First-principles data

Calculations on alpha-WO3 in P4/ncc, #130 with AM05 yield a calculated maximum bandgap in the neighbourhood of the Fermi energy of 0.878 eV and a calculated HOMO-LUMO energy gap ΔEHL of 0.878 eV. Experiment gives WO3 (P21/c) a band gap of 2.7 eV (n-type).
With GGA-PBEsol, we obtain for trigonal Fe1 Mn1 Ni1 in P3m1, #156 an E_f of 0.02 eV/atom.
With r²SCAN, we obtain for orthorhombic Ni1 Si2 Ti1(100) surface in Pmn21, #31 (5.7 Å thick film) (remark: doubtful: it includes the strain energy of another functional's geometry) a γ_surf of 1.55 J/m².
With LDA, we obtain for SnGeSe4 in P2/m (under +1.5% of biaxial strain in the (100) plane ({0001} on the underlying hexagonal axes)) a density of electronic states g(E) within roughly 0.4 eV on either side of the Fermi level of 0.309 states/eV per atom.
Calculations on rock-salt InN(001) surface in Fm-3m, #225 (4.7 Å thick film) with LDA (remark: doubtful: it includes the strain energy of another functional's geometry) yield a γ_surf of 1.06 J/m².
Calculations on a neutral S-on-Se antisite in a sheet of Ga2SeS (32-atom cell, from the pure elements) with LDA (remark: doubtful: it includes the strain energy of another functional's geometry) yield a defect formation energy of -0.33 eV.
Calculations on orthorhombic Cl2 Zn1 in Pna21, #33 with PBE0@PBE yield a calculated bandgap of 6.41 eV.
Calculations on MoReS2Se2 in Cm with rev-vdW-DF2 yield a density of electronic states g(E) within roughly 0.2 eV on either side of the Fermi level of 0.423 states/eV per atom.
Calculations on orthorhombic ordered W0.25Mo0.75Te2 in Imm2, #44 with vdW-DF-cx yield a calculated maximum bandgap in the neighbourhood of the Fermi energy of 0.754 eV and a calculated HOMO-LUMO energy gap ΔEHL of 0.754 eV.
With HSE, we obtain for Ag substituting for Ca (6-fold site) in Ca2AsCl in P3m1 (under +1.5% of biaxial strain in the (0001) plane (on the ordered crystal's own axes), 1 in 18) (remark: doubtful) a total magnetic moment per cell of 1 Bohr magnetons.
Calculations on a Te-on-P substitution in cubic Ba1 P1 Pt1 in P213, #198 (1/8 substitution) with SevenNet-l3i5 (machine-learned potential) yield a substitution energy E_sub of -0.04 eV.
Calculations on a two-dimensional crystal of orthorhombic GeS in Pnma, #62 (layer count 2) with r²SCAN+rVV10 yield an electron affinity (EA) of 3.46 eV. As measured, GeS (Pnma) has an electron affinity of 4.11 eV (photoemission ionisation energy minus band gap).
Calculations on the (010) surface of Ag2CuSn in P21/m (9.1 Å film) with GGA-PBE (remark: doubtful: it includes the strain energy of another functional's geometry) yield a γ_surf of 0.71 J/m².
Calculations on a neutral vacant Sc site (site 2 of 2) in rhombohedral O6 Pb1 Sc2 Sn1 in R3, #146 (vs. pure elements, 30 atoms/cell) with GGA-PBEsol yield a defect formation energy of 9.66 eV.
Calculations on MgIn in R-3m with GGA-PBE yield a calculated bandgap of 0.00 eV.
Calculations on 3R-LaCuO2(11-20) surface (9.6 Å thick film) with GGA-PBE yield a γ_surf of 0.70 J/m².
With GGA-PBEsol, we obtain for tetragonal As2 Co1 K1 Mn1(100) surface in I-4m2, #119 (3.8 Å thick film) a γ_surf of 1.02 J/m².
With GGA-PBE, we obtain for a Br-on-S substitution in a sheet of Ga1 S1 (1/18 substitution) (remark: doubtful: the moment doesn't fit the electron count, so bands are partly filled on this k-mesh) a total magnetic moment per cell of 0.556 Bohr magnetons and a maximum local spin moment of 0.086 Bohr magnetons.
With GGA-PBE, we obtain for Ge a volume per atom of 24.0 Å3/atom. In the lab, Ge (Fd-3m) shows a volume of 22.63 Å³/atom (diffraction).
Calculations on Li8Se3S in Pm-3m with GGA-PBE yield an orientationally averaged effective hole mass (harmonic average) of 0.615 m₀, a shear modulus (VRH average) of 27.89 GPa, a polycrystalline Young's modulus (Hill) of 66.27 GPa, a maximum phonon frequency at Γ (simulation cell) of 470.8 cm⁻¹, a mixing energy relative to Li2S and Li2Se in the Fm-3m structure of 4.845 meV per atom and a polycrystalline Poisson's ratio ν (Hill average) of 0.188.
With r²SCAN, we obtain for the (010) surface of AlB2N3 in Cc (12.1 Å film) a mean NN distance of 1.507 Å, a film thickness t from the outermost nuclear positions of 10.27 Å and a shortest interatomic contact of 1.423 Å.
With SevenNet-l3i5 (machine-learned potential), we obtain for orthorhombic Bi1 Mg2 O12 Sb3 in Cmm2, #35 a B0 of 144 GPa.
Calculations on a sheet of MoSeTe in P-3m1 (4 layers) with HSE06@PBE yield an electron affinity (EA) of 4.14 eV.
With GGA-PBE, we obtain for monoclinic Ge1 N4 Si2(010) surface in P21/m, #11 (7.5 Å thick film) a mean NN distance of 1.715 Å, a film thickness t from the outermost nuclear positions of 6.544 Å and a shortest interatomic contact of 1.613 Å.
With SevenNet-l3i5 (machine-learned potential), we obtain for triclinic ordered Hf0.125Zr0.875O2 in P1, #1 an E_f of -3.36 eV/atom.
With PBE+D3(BJ), we obtain for a sheet of NiTe in R-3m (1 layer) a calculated bandgap of 0.00 eV.
With GGA-PBE, we obtain for the (100) surface of LaIr2As2 in P4/nmm (8.7 Å film) a mean NN distance of 2.592 Å, a film thickness t from the outermost nuclear positions of 7.045 Å and a shortest interatomic contact of 2.434 Å.
With Stillinger-Weber (force field), we obtain for rhombohedral Cd1 Hg1 S5 Zn3(11-20) surface in R3m, #160 (7.8 Å thick film) a γ_surf of 0.97 J/m².
Calculations on rhombohedral ordered Mg0.5Zn0.5Te(11-20) surface in R3m, #160 (6.6 Å thick film) with HSE06@PBE yield an ionization potential of 5.94 eV.
Calculations on the (10-10) face of sudburyite (PdSb) (7.0 Å thick film) with LDA yield a γ_surf of 0.98 J/m².
With GGA-PBE, we obtain for hexagonal B8 Nb1 Zr3 in P6/mmm, #191 a density of electronic states g(E) within roughly 0.4 eV on either side of the Fermi level of 0.192 states/eV per atom, a shear modulus (VRH average) of 221.8 GPa, a polycrystalline Young's modulus (Hill) of 513.4 GPa, a stiffness matrix element C11 of 561.2 GPa, a stiffness matrix element C12 of 74.90 GPa and a stiffness matrix element C13 of 141.8 GPa.
With EAM (force field), we obtain for dhcp Co in P63/mmc a volume per atom of 11.2 Å3/atom. In experiments on Co (Fm-3m), the volume is 11.13 Å³/atom (291 K, diffraction).